* KCaBiI6 [P312]: DFT (LDA) volume per atom 41.8 Å³ per atom
* Ba₃Mg₃Sb₂AsH₃ [R3]: DFT-PBEsol calculated bandgap 1.44 eV
* MoMn₃Ge₂C₂ [P3m1]: DFT-PBEsol magnetization M 0.57 μ_B/atom
* Hg₄SSe₂Te [P4̄m2], on the lattice of Cd4SSe2Te: DFT-PBEsol avg. NN distance r_NN 2.628 angstrom, mean bond length between the Hg site and its 4 nearest neighbours 2.654 angstrom
* Zr₄V₃CrGe₄ [C2/m], at 5 GPa: DFT-PBEsol volume per atom 15.8 Å³ per atom
* tungsten mononitride [Pnma]: TPSS volume per atom 10.1 Å³ per atom; vs expt.: WN (P-6m2): volume 10.23 Å³/atom (diffraction)
* W5Mo4 [C2/m]: DFT (r2SCAN) calculated bandgap 0.00 eV
* ZrSiC₂ [Pmn2₁]: hybrid DFT (HSE06) calculated bandgap 0.00 eV